- trigonal ordered Zr0.5Ti0.5S2 (P-3m1), -2.4% (0001) biaxial strain: HSE06 (remark: doubtful: the step to a band edge, which was taken from another method's bands, may not hold here) calculated lowest direct band-gap energy E_dir 1.179 eV
- TiC2O6 (C2): SevenNet-l3i5 (machine-learned potential) VRH shear modulus G 37.16 GPa, polycrystalline Young's modulus (Hill) 98.04 GPa
- monoclinic Al1 As1 Ga1 P1 (Pm): GW (G0W0 from PBE) calculated lowest direct band-gap energy E_dir 1.954 eV
- orthorhombic Al1 Ga5 Sb6 (C222): PBE E_form -0.16 eV/atom
- rhombohedral ordered In0.5Ga1.5O3 (R3), uniaxially strained by -1.5% along [0001]: PBEsol cell length a 5.149 Å, unit-cell edge length c 13.47 Å, theoretical density 6.762 g/cc, mean nearest-neighbour distance 1.953 Å, shortest In nearest-neighbour distance 2.079 Å, longest In–neighbour distance in the first coordination sphere 2.260 Å
- cubic perovskite BaZrO3, optimized at 8 GPa from an initial R3m cell: rigid-ion Morse (force field) mean atomic volume 14.2 Å³ per atom; vs measured: BaZrO3 (Pm-3m) at ambient pressure: volume = 14.73 Å³/atom (diffraction)
- trigonal ordered Hg0.5Zn0.5Te (P3m1), uniaxially strained by +0.5% along [0001]: Stillinger-Weber (force field) total energy per atom referenced to zero strain 0.122 meV per atom, uniaxial stress σ (positive in tension) 0.253 GPa
- sinoite (Si2N2O), +3.6% (010) biaxial strain: GW (G0W0 from PBE) calculated lowest direct band-gap energy E_dir 6.394 eV